Compound, Space group, Method, Remark, Result, lab value
CdY2PbO6, "R3, No. 146", DFT (r2SCAN), -, theoretical Eg^dir 1.97 eV; theoretical SOC-corrected band gap 1.97 eV, -
AsPO5, "P212121, No. 19", hybrid DFT (HSE06), -, theoretical Eg^dir 4.56 eV; theoretical SOC-corrected band gap 4.53 eV, -
AgCuSr2Sb2, "P-6m2, No. 187", hybrid DFT (HSE06), -, theoretical Eg^dir 1.10 eV; theoretical SOC-corrected band gap 0.22 eV; theoretical min. direct gap (incl. SOC) 0.91 eV, -
AgTmSe2, "P212121, No. 19", hybrid DFT (HSE06), 4f levels left out, theoretical Eg^dir 2.05 eV, -
TiYS3, "Pnma, No. 62", hybrid DFT (HSE06), -, theoretical Eg^dir 1.53 eV, -
MgAgF3, "R-3c, No. 167", hybrid DFT (HSE06), -, theoretical Eg^dir 4.70 eV; theoretical SOC-corrected band gap 4.14 eV; theoretical min. direct gap (incl. SOC) 4.50 eV, -
Ca2SeF2, I4/mmm, hybrid DFT (HSE06), -, theoretical Eg^dir 4.09 eV; theoretical SOC-corrected band gap 3.66 eV, -
AgGaS2O8, "C2/m, No. 12", hybrid DFT (HSE06), -, theoretical Eg^dir 5.16 eV; theoretical SOC-corrected band gap 4.92 eV, -
Tl2KF7, "Cmmm, No. 65", hybrid DFT (HSE06), -, theoretical Eg^dir 4.09 eV; theoretical SOC-corrected band gap 3.93 eV; theoretical min. direct gap (incl. SOC) 4.09 eV, -
SnCa2Se3, "Immm, No. 71", hybrid DFT (HSE06), -, theoretical Eg^dir 1.75 eV; theoretical SOC-corrected band gap 1.64 eV; theoretical min. direct gap (incl. SOC) 1.69 eV, -
MnY4Se7, "Cm, No. 8", hybrid DFT (HSE06), -, theoretical Eg^dir 1.76 eV, -
AuBaF6, "P-1, No. 2", hybrid DFT (HSE06), -, theoretical Eg^dir 2.65 eV; theoretical SOC-corrected band gap 2.53 eV, -
C5H9AuBr3N, Pnma, r2SCAN+rVV10, -, theoretical Eg^dir 1.72 eV; theoretical SOC-corrected band gap 1.65 eV, -
KSrNb2O6F, Immm, hybrid DFT (HSE06), -, theoretical Eg^dir 4.21 eV; theoretical SOC-corrected band gap 3.40 eV, -
Cd3AsIBr2, Pm, hybrid DFT (HSE06), -, theoretical Eg^dir 1.70 eV; theoretical SOC-corrected band gap 1.69 eV; theoretical min. direct gap (incl. SOC) 1.69 eV, -
2H-LiTaS2, P63/mmc, DFT (r2SCAN), -, theoretical Eg^dir 1.76 eV; theoretical SOC-corrected band gap 0.84 eV, -
WSrBa2O6, "C2/m, No. 12", hybrid DFT (HSE06), -, theoretical Eg^dir 4.45 eV; theoretical SOC-corrected band gap 4.30 eV; theoretical min. direct gap (incl. SOC) 4.43 eV, -
C8H14O5, "P21, No. 4", hybrid DFT (HSE06), -, theoretical Eg^dir 7.01 eV; theoretical SOC-corrected band gap 6.95 eV, -
Hf2ON2, "P1, No. 1", hybrid DFT (HSE06), -, theoretical Eg^dir 3.44 eV; theoretical SOC-corrected band gap 3.40 eV; theoretical min. direct gap (incl. SOC) 3.43 eV, -
TlHgAt, "P4/nmm, No. 129", hybrid DFT (HSE06), -, theoretical Eg^dir 1.84 eV; theoretical SOC-corrected band gap 0.54 eV; theoretical min. direct gap (incl. SOC) 1.44 eV, -
SnMnZnO4, "P4122, No. 91", hybrid DFT (HSE06), -, theoretical Eg^dir 1.89 eV; theoretical SOC-corrected band gap 1.89 eV, -
K4Cm2(CO3)3F4, "C2, No. 5", hybrid DFT (HSE06), -, theoretical Eg^dir 6.14 eV; theoretical SOC-corrected band gap 5.55 eV, -
C13H11NS2, P-1, hybrid DFT (HSE06), -, theoretical Eg^dir 3.06 eV; theoretical SOC-corrected band gap 2.95 eV, -
RbSb3Se5, P21/c, hybrid DFT (HSE06), -, theoretical Eg^dir 1.78 eV; theoretical SOC-corrected band gap 1.68 eV; theoretical min. direct gap (incl. SOC) 1.72 eV, -
Cs3(HSeO4)(SeO4), P21/m, hybrid DFT (HSE06), -, theoretical Eg^dir 5.85 eV; theoretical SOC-corrected band gap 5.82 eV, -
C8H12N2O5, "P-1, No. 2", r2SCAN+rVV10, -, theoretical Eg^dir 4.78 eV, -
V9S8, "P1, No. 1", hybrid DFT (HSE06), -, theoretical Eg^dir 0.78 eV, -
C14H14N4O2, P-1, hybrid DFT (HSE06), -, theoretical Eg^dir 4.84 eV; theoretical SOC-corrected band gap 4.84 eV, -
Ga2CuAgO4, "P-6m2, No. 187", hybrid DFT (HSE06), -, theoretical Eg^dir 3.03 eV; theoretical SOC-corrected band gap 1.64 eV, -
PaNiRbS3, "Cmcm, No. 63", DFT (r2SCAN), -, theoretical Eg^dir 0.65 eV; theoretical SOC-corrected band gap 0.50 eV, -
titanium oxydifluoride, "C2221, No. 20", hybrid DFT (HSE06), -, theoretical Eg^dir 5.07 eV; theoretical SOC-corrected band gap 5.03 eV, "TiOF2 (cubic, Pm-3m): band gap = 2.97 eV (powder, UV-Vis diffuse reflectance)"
SbPoBr, "P3m1, No. 156", hybrid DFT (HSE06), -, theoretical Eg^dir 0.65 eV; theoretical SOC-corrected band gap 0.00 eV, -